Computed values

When NiAs-type BaO (P6₃/mmc) is calculated with revM06, the calculated electronic band gap is 5.4 eV. In the lab, BaO (Fm-3m) shows a band gap of 4.2 eV (single crystal).

We ran rSCAN on Sr2CN2Cl2 (P-3m1) and found that its cell volume per atom is 24 Å3/atom. As measured, Sr2CN2Cl2 (C2/m) has a volume of 20.98 Å³/atom (diffraction).

We ran MS-PBEl on 2Ha-TaSe₂ (under uniaxial strain of -1.2% in the [11̄00] direction) and found that its N(E) within ~0.2 eV of EF is 0.778 states/eV per atom.

When trigonal PbBeZn₂Se₄ (P3m1) is calculated with WC, the calculated lowest direct band-gap energy E_dir is 1.096 eV.

We ran WC on Pd2Ge (P63/mmc) and found that its N(E) within ~0.2 eV of EF is 0.552 states/eV per atom.

We ran HSE06 on In2Si2O7 (Fd-3m) and found that its calculated lowest direct band-gap energy E_dir is 4.293 eV.

When K4NaLiB2P4 (Cm) is calculated with SCAN, the calculated electronic band gap is 2.2 eV.

When hexagonal NbIrCo (P6₃/mmc) is calculated with PBEsol, the N(E) within ~0.2 eV of EF is 0.762 states/eV per atom, the G_Hill is 126.4 GPa, the E_Hill is 331.0 GPa, the single-crystal elastic constant C11 is 480.3 GPa, the single-crystal elastic constant C12 is 241.5 GPa and the single-crystal elastic constant C13 is 156.3 GPa.